First-principles data

PtO [P42/mmc], compare: mixture by DFT-PBE => PBE-optimized volume 13.24 A^3/atom, ΔEf (PBE) -0.242 eV per atom; vs experiment: volume = 12.34 Å³/atom (diffraction), formation enthalpy = -71.2 kJ/mol (298 K)
orthorhombic MgZrGe [Pnma, no. 62], compare: mixture by DFT-PBE => PBE-optimized volume 19.17 A^3/atom, ΔEf (PBE) -0.504 eV per atom